Ga₂AlPAs₂ (I-4m2, tetragonal) by DFT-PBEsol -> harmonic average of the effective mass of holes over crystal directions 0.172 m₀, Hill-averaged shear modulus G_H 44.41 GPa, polycrystalline Young's modulus (Hill) 111.3 GPa, elastic stiffness coefficient c11 143.1 GPa, elastic stiffness coefficient c12 27.44 GPa
4H-Au (P63/mmc) by DFT-PBEsol -> density of states N(E) averaged over approximately E_F ± 0.4 eV 0.283 states/eV per atom
Ga₃AlO₆ (Cm, monoclinic), Si replacing Ga (site 3 of 3), 1 in 9 by DFT-PBEsol -> substitutional energy -0.53 eV
gallium arsenide, (110)-oriented surface, 6.0 Å film by HSE03 -> calculated bandgap 0.60 eV [expt.: bulk GaAs (F-43m): band gap = 1.42 eV (298 K, direct)]
NiPdCo₄S₈ (F-43m, cubic) by DFT (LDA) -> volume 14.1 Å3/atom
TiZrO4 (P-421m), (100) surface, 7.2 Å film by DFT-PBE -> mean distance to the closest neighbouring atom 1.925 Å, film thickness t from the outermost nuclear positions 6.805 Å, shortest interatomic distance d_min 1.821 Å
Tl₃Br₂I (P-6m2, hexagonal), (11-20)-oriented surface, 9.1 Å film by HSE03 -> calculated bandgap 2.86 eV
tetragonal rutile tin dioxide, (100)-oriented surface, 7.2 Å film by rigid-ion Morse (force field) -> specific surface energy 2.19 J m-2
Hf₃TaW₂N₆ (P-6, hexagonal) by DFT-PBE -> ρ 13.77 g/cm3, mean distance to the closest neighbouring atom 2.131 Å, lattice parameter a 5.255 Å, cell length c 5.892 Å, avg. distance from W to its 6 NNs 2.136 Å, avg. distance from Ta to its 6 NNs 2.209 Å
Sc₂Pt (Pnma, orthorhombic) by DFT-PBE -> volume 20.5 Å3/atom [expt.: volume = 20.24 Å³/atom (diffraction)]
GaInS₃ (R-3, rhombohedral) by revPBE+D3(BJ) -> volume 19.8 Å3/atom
Si3GeSn2 (Imm2) by DFT-PBE -> lattice parameter a 4.159 Å, b 4.175 Å, cell length c 17.82 Å, ρ 4.233 g/cm3, mean distance to the closest neighbouring atom 2.506 Å, minimum interatomic distance excluding H atoms 2.439 Å
β-tin telluride, (001)-oriented surface, 9.4 Å film by SCAN (remark: doubtful: it includes the strain energy of another functional's geometry) -> specific surface energy 0.25 J m-2
BeCd₅ (R32, rhombohedral) by DFT-PBEsol -> ρλ along the c-axis 12.95 10⁻¹⁶ Ω m²
CrTaSe4 (P-6m2), neutral F interstitial, 24-atom cell by DFT-PBEsol -> density of states N(E) averaged over approximately E_F ± 0.4 eV 0.649 states/eV per atom, electron spin polarization in an energy window around E_F 18.89 %, total spin magnetic moment of the cell 7.596 μ_B, maximum atom-resolved spin moment 2.487 μ_B
Si2GeSn (R3m), Bi substituting for Ge, 1 in 7 by LAK (remark: doubtful) -> density of states N(E) averaged over approximately E_F ± 0.4 eV 0.166 states/eV per atom
NbMo₂S₃Se₃ (Cm, monoclinic), sheet, 2 layers by DFT (LDA) (remark: doubtful) -> E_vac − E_F 5.74 eV
sphalerite-type cadmium selenide, (110)-oriented surface, 10.9 Å film by DFT-r2SCAN -> mean distance to the closest neighbouring atom 2.617 Å, film thickness t from the outermost nuclear positions 9.043 Å, shortest interatomic distance d_min 2.588 Å
ζ-Nb₄C₃, neutral N interstitial defect, 28-atom cell by DFT-PBEsol -> maximum change in position of a host atom 0.032 Å
CuPt-ordered GaAlAs₂, (11-20)-oriented surface, 10.1 Å film by DFT-HSE06 -> ionization potential (IP) 5.56 eV
KAgLi₂Ta₂Nb₂O₁₂ (R3, rhombohedral) by DFT-PBE -> electron effective mass m* 2.70 m₀
GaAlNAs (P3m1) by r²SCAN+D3(BJ) -> density of states N(E) averaged over approximately E_F ± 0.4 eV 0.077 states/eV per atom
Ge₁₅Si (P3m1, trigonal), neutral Ge vacancy (site 10 of 15), 48-atom cell by PW91 -> calculated HOMO-LUMO energy gap ΔE_HL 0.000 eV
B₄NP₃ (Pmm2, orthorhombic), neutral P vacancy (site 2 of 2), 32-atom cell by PBE+D3 -> maximum atom-resolved spin moment 0.440 μ_B